{"formula": "Se10Ta3V", "sg": "Cm", "case": "(001) biaxial strain, ε = +2%", "xc": "DFT-PBEsol", "length of lattice vector a [Å]": 12.54, "unit-cell edge length b [Å]": 6.720, "cell length c [Å]": 10.84, "calculated density [g/cm³]": 5.724, "mean distance to the closest neighbouring atom [Å]": 2.398, "shortest Se–neighbor distance in the first coordination shell [Å]": 2.321}
{"formula": "CoINiP", "sg": "P3m1", "xc": "rev-vdW-DF2", "length of lattice vector a [Å]": 3.699, "cell length c [Å]": 6.542, "calculated density [g/cm³]": 5.902, "mean distance to the closest neighbouring atom [Å]": 2.233}
{"formula": "C3Pb2Si3Sn2", "sg": "R3m", "case": "8 GPa", "xc": "DFT (LDA)", "length of lattice vector a [Å]": 3.153, "cell length c [Å]": 56.71, "calculated density [g/cm³]": 7.876, "mean distance to the closest neighbouring atom [Å]": 2.195, "shortest C–neighbor distance in the first coordination shell [Å]": 1.812, "d_max from C to its first coordination shell [Å]": 2.033}
{"formula": "karrooite (MgO5Ti2)", "case": "(001) biaxial strain, ε = +1%", "xc": "DFT-PBE", "length of lattice vector a [Å]": 3.792, "unit-cell edge length b [Å]": 9.912, "cell length c [Å]": 10.04, "calculated density [g/cm³]": 3.521, "mean distance to the closest neighbouring atom [Å]": 1.911, "shortest O–neighbor distance in the first coordination shell [Å]": 1.824, "measured": "MgO5Ti2 (Cmcm): a = 3.739, b = 9.719, c = 10.016 Å (powder XRD, on the paper's own axes); unstrained MgO5Ti2 (Cmcm): density 3.66 g/cm³ (theoretical full density)"}
{"formula": "InN12Sc2Y9", "sg": "C2/m", "case": "+2% uniaxial deformation along [001]", "xc": "DFT-PBE", "length of lattice vector a [Å]": 5.904, "unit-cell edge length b [Å]": 10.23, "cell length c [Å]": 11.51, "calculated density [g/cm³]": 5.699, "mean distance to the closest neighbouring atom [Å]": 2.383, "shortest In–neighbor distance in the first coordination shell [Å]": 2.422}
{"formula": "CoGe4Ni2Ti", "sg": "Pm", "case": "(100) biaxial strain, ε = +2%", "xc": "DFT-PBEsol", "length of lattice vector a [Å]": 5.311, "unit-cell edge length b [Å]": 3.655, "cell length c [Å]": 5.850, "calculated density [g/cm³]": 7.527, "mean distance to the closest neighbouring atom [Å]": 2.384, "shortest Co–neighbor distance in the first coordination shell [Å]": 2.345}
{"formula": "F6Li2Pt", "sg": "P4_2/mnm", "case": "(001) biaxial strain, ε = +3%", "xc": "DFT-PBEsol", "length of lattice vector a [Å]": 4.775, "cell length c [Å]": 9.017, "calculated density [g/cm³]": 5.217, "mean distance to the closest neighbouring atom [Å]": 1.973, "shortest Pt–neighbor distance in the first coordination shell [Å]": 1.952, "d_max from Pt to its first coordination shell [Å]": 1.959, "measured": "unstrained F6Li2Pt (Na2SnF6 type, P21/c): density 5.33 g/cm³ (direct density measurement); unstrained F6Li2Pt (P42/mnm): a = 4.643, c = 9.123 Å (150 K, diffraction)"}
{"formula": "GeO8Zr3", "sg": "I-42m", "case": "-1% uniaxial deformation along [110]", "xc": "DFT-PBE", "length of lattice vector a [Å]": 5.029, "cell length c [Å]": 10.59, "calculated density [g/cm³]": 5.879, "mean distance to the closest neighbouring atom [Å]": 1.956, "shortest O–neighbor distance in the first coordination shell [Å]": 1.791, "d_max from O to its first coordination shell [Å]": 2.201, "measured": "unstrained GeO8Zr3 (I-42m): a = 5.005, c = 10.55 Å (neutron diffraction)"}